formula & symmetry & case & theory & remark & result & experimental value \\
\hline
Pt₂NiGa & P4/mmm, #123 & +2.25% shear strain between [001] and [100] & LDA (VWN) & - & net magnetization 0.00 μ_B/atom & - \\
aluminum antimonate & Cmcm, #63 & - & DFT (r2SCAN) & - & mean atomic volume 11.5 Å³ per atom & - \\
CdZn₂S₂Te & P3m1, #156 & - & PET-OMat-S (machine-learned potential) & without LO-TO splitting & ω_max(Γ) 300 cm⁻¹ & - \\
iron monophosphide & I4₁md, #109 & - & DFT (PBEsol) & - & mean atomic volume 11.5 Å³ per atom & FeP (Pna21): volume 11.65 Å³/atom (diffraction) \\
K2TlVSe4 & I-42m & -2% uniaxial strain along [001] & hybrid DFT (HSE06) & - & calculated energy band gap 2.20 eV & - \\
MgZnO₂ & P3m1, #156 & +3% uniaxial strain along [0001] & MACE-MPA-0 (machine-learned potential) & - & energy relative to the unstrained structure 4.374 meV atom⁻¹; uniaxial stress (tension positive) 3.962 GPa & - \\
Ni2CuAuSn8 & I4/mmm & - & LDA (VWN) & - & electronic density of states near the Fermi level (within about 0.4 eV) 0.446 states/eV per atom & - \\
mercury telluride & F4̄3m, #216 & -0.5% uniaxial strain along [110] & PBEsol+D3(BJ) & - & mean atomic volume 33.2 Å³ per atom & unstrained HgTe (F-43m): volume 33.85 Å³/atom (diffraction) \\
Y6In3PN2 & C2/m & - & PET-OMat-S (machine-learned potential) & without LO-TO splitting & ω_max(Γ) 373 cm⁻¹ & - \\
In₃BP₃Sb & Amm2, #38 & - & AM05 & - & formation energy from the elements -0.01 eV/atom & - \\
Ta₂CSe₂ & R3̄m, #166 & - & rVV10 & - & electronic density of states near the Fermi level (within about 0.2 eV) 0.200 states/eV per atom; Hill-averaged shear modulus G_H 36.11 GPa; E_Hill 91.84 GPa; stiffness matrix element C11 241.1 GPa; stiffness matrix element C12 50.48 GPa; stiffness matrix element C13 22.86 GPa & - \\
In₃Al₄P₇ & R3m, #160 & +3.6% uniaxial strain along [1-100] & DFT (PBEsol) & - & lattice parameter along the a axis 4.086 Å; length of lattice vector c 67.97 Å; D_calc 3.476 g cm⁻³; average nearest-neighbour interatomic distance 2.404 Å; smallest first-neighbour distance of indium 2.505 Å; longest In bond length in the first coordination shell 2.549 Å & - \\